First-principles data

antifluorite Rb2O (Fm-3m) by vdW-DF2 => enthalpy of formation -1.21 eV atom⁻¹; vs observed: formation enthalpy -339 kJ/mol (298 K)
β-Na2S2 (P63/mmc) by HSE06 hybrid DFT => theoretical smallest valence-to-conduction band separation at the same k-point 2.39 eV
beryllonite (NaBePO4) (P21/c) by B3LYP => high-frequency relative permittivity 2.37
trirutile CoO$_{6}$Ta$_{2}$ by r2SCANh => theoretical band gap E$_{g}$ 3.33 eV; vs observed: band gap 3.22 eV (trirutile, powder, UV-Vis diffuse reflectance)
1T-S$_{2}$Zr by r2SCAN+rVV10 => ε(0) 30.0; vs observed: static permittivity 34.5 (CdI2 type, in the basal plane, 298 K, infrared reflectance)
thortveitite-type Mn2P2O7 (C2/m) by r2SCAN meta-GGA => theoretical smallest valence-to-conduction band separation at the same k-point 3.58 eV
C15 Fe$_{2}$Gd (#227) by DFT (PBE) => enthalpy of formation -0.07 eV atom⁻¹; vs observed: formation enthalpy -34.79 kJ/mol, or -0.1202 eV/atom (298 K, solution calorimetry in molten Al)
xenotime YPO4 (I41/amd) by HSE06 hybrid DFT => enthalpy of formation -3.19 eV atom⁻¹
perovskite KO$_{3}$Ta by rev-vdW-DF2 => bulk modulus B$_{0}$ 198 GPa; vs observed: bulk modulus 230 GPa
rhombohedral PtTe (#166) by vdW-DF-cx => V/N 22.7 Å3/atom; vs observed: volume 22.65 Å³/atom (diffraction)
cubic perovskite BaIrO$_{3}$ by optB88-vdW => V/N 13.3 Å3/atom; vs observed: volume 13.79 Å³/atom (diffraction)
paraelectric H$_{2}$O$_{4}$PRb (#122) by BEEF-vdW => enthalpy of formation -1.78 eV atom⁻¹; vs observed: formation enthalpy -1562.9 kJ/mol (298 K)
B2 YRh (Pm-3m) by RPBE => cell parameter a 3.464 Å; vs observed: a = 3.41 Å (CsCl type, 298 K)
tetragonal CuGd$_{2}$O$_{4}$ (#139) by r2SCANh => theoretical band gap E$_{g}$ 1.75 eV; vs observed: optical gap 1.36 eV
cubic CaF$_{2}$ (#225) by SCAN => TO(Γ) frequency 268 cm^-1; vs observed: zone-centre TO phonon 261 cm⁻¹
rock-salt BaSe (#225) by revPBE => theoretical smallest valence-to-conduction band separation at the same k-point 2.38 eV; vs observed: smallest direct gap 3.66 eV (NaCl type, single crystal, 2 K, direct gap at X point)
GdRh2 (Fd-3m) by DFT (PBE) => magnetic moment 2.34 μB/atom; vs observed: saturation moment per atom 2.27 μB (cubic Laves)
CrOCl (Pmmn) by r2SCAN+U+rVV10 => magnetic moment 1.00 μB/atom
hexagonal IrSnZr (#190) by MACE-MPA-0 (a learned potential that was trained on PBE), at its own relaxed structure and not DFT's => V/N 19.4 Å3/atom; vs observed: IrSnZr (P-62m): volume 18.88 Å³/atom (diffraction)
hexagonal B$_{2}$Mg by PBE0 (remark: without LO-TO splitting) => top zone-centre optical mode 744 cm^-1
antiferroelectric orthorhombic HfO$_{3}$Pb by vdW-DF2 => V/N 15.1 Å3/atom; vs observed: volume 13.97 Å³/atom (diffraction)
gamma-InSe by r2SCAN meta-GGA => enthalpy of formation -0.68 eV atom⁻¹; vs observed: formation enthalpy -0.611 eV per atom (at 298 K)
tetragonal BaMn$_{2}$P$_{2}$ (#139) by rVV10 => enthalpy of formation -0.77 eV atom⁻¹
tetragonal ClNa$_{3}$O$_{4}$W (#129) by HSE06+D3 => enthalpy of formation -2.15 eV atom⁻¹
monticellite (CaMgSiO4) (Pnma) by revTPSS => bulk modulus B$_{0}$ 104 GPa; vs observed: bulk modulus 113 GPa (monticellite, single crystal, pressure derivative assumed 4, static compression XRD)
K2Te (Fm-3m) by HSEsol => enthalpy of formation -1.13 eV atom⁻¹
monoclinic AsK$_{3}$Nb$_{2}$Se$_{11}$ (#9) by optB88-vdW => theoretical band gap E$_{g}$ 1.08 eV
akimotoite (MgO$_{3}$Si) by PBE0 => V/N 8.7 Å3/atom; vs observed: volume 8.75 Å³/atom (diffraction)
magnetite (Fe$_{3}$O$_{4}$) (#227) by LAK => local spin moment on Fe 3.72 Bohr magnetons; vs observed: ordered moment 4 μB (powder, for Fe, 298 K, A (tetrahedral) site, room temperature uncertain)
Ba2Cu3O4Cl2 (I4/mmm) by revPBE+D3 => cell parameter a 5.556 Å, c-axis lattice parameter 13.585 Å; vs observed: a = 5.517, c = 13.808 Å (diffraction)
C40 TaSi2 (P6422) by SCAN => enthalpy of formation -0.41 eV atom⁻¹; vs observed: formation enthalpy -27.7 kcal/mol, or -0.4 eV/atom (C40, 298 K)
cubic GaMo$_{4}$S$_{8}$ (#216) by optB86b-vdW => enthalpy of formation -0.86 eV atom⁻¹